crystal  symmetry  system  functional  remark  result  measured
HTT La₂CuO₄  -  -  r2SCAN meta-GGA  -  a-axis lattice constant 3.783 Å; lattice parameter c 13.17 Å; density 7.146 g/cm^3; average nearest-neighbor distance 2.138 Å; min. La–1NN distance 2.322 Å; d_max from La to its first coordination shell 2.322 Å  a = 3.778, c = 13.093 Å (tetragonal K2NiF4 type); La2CuO4 (Cmce): density 7.03 g/cm³ (single crystal, annealed in N2)
SiGe  Pmm2  -  GFN1-xTB (tight binding)  -  softest optical mode frequency at q = 0 (negative if unstable) 76.12 cm-1  -
orthorhombic TiTa  Cmmm, #65  -  PET-MAD-S 1.6 (machine-learned potential)  doubtful: it relaxed to a cell whose proportions differ from the given one's by over 8%; without LO-TO splitting  highest optical phonon frequency at Γ 213 cm-1  -
rhombohedral Mg₂ZrSiO₆  R3, #146  -  SevenNet-0 (machine-learned potential)  -  cell volume per atom 10 Å³/atom  -
CdCl2-type NiCl₂  R3̄m, #166  (0001) biaxial strain, ε = -1.5%  PBE+D3(BJ)  -  a-axis lattice constant 3.397 Å; lattice parameter c 17.25 Å; density 3.746 g/cm^3; average nearest-neighbor distance 2.371 Å; min. Ni–1NN distance 2.371 Å; d_max from Ni to its first coordination shell 2.371 Å  unstrained NiCl2 (CdCl2 type, R-3m): a = 3.483 Å; unstrained NiCl2 (hexagonal, R-3m): density 3.55 g/cm³ (298 K)
cubic perovskite PbTiO₃  -  -  PBE+U  -  cell volume per atom 13 Å³/atom  PbTiO3 (P4mm): volume 12.68 Å³/atom (298 K, diffraction)
monoclinic In₂GaAl₃P₆  Cm, #8  uniaxial strain ε = -1% along [010]  GFN1-xTB (tight binding)  -  energy relative to the unstrained structure 0.659 meV per atom; stress along the uniaxial loading direction (positive for tension) -0.922 GPa  -
CsPbBr3  I4/mcm  -  HSE06@PBE  doubtful: the k-mesh, or the interpolation on it, may be too coarse  calculated smallest valence-to-conduction band gap at the same k-point 2.503 eV  -